Simulation summary

- rock-salt CaO [Fm-3m], -1.6% uniaxial strain along [110]: LDA computed direct band gap 3.749 eV [experimental value: unstrained CaO (Fm-3m): smallest direct gap = 7.08 eV (assigned to Γ though others put the least direct gap at X, at an unstated temperature)]
- Fr2NaBiH2F4 [I4/mmm]: HSE computed direct band gap 3.304 eV, orientationally averaged effective hole mass (harmonic average) 1.296 mₑ, G_VRH 14.28 GPa, polycrystalline Young's modulus (Hill) 36.13 GPa, elastic stiffness c11 51.72 GPa, elastic stiffness c12 15.59 GPa
- Al4AsPSb2 [R3m]: r²SCAN computed direct band gap 0.931 eV
- BaGe2O5 (barium digermanate) [C2/c]: DD-RSH-CAM computed direct band gap 5.747 eV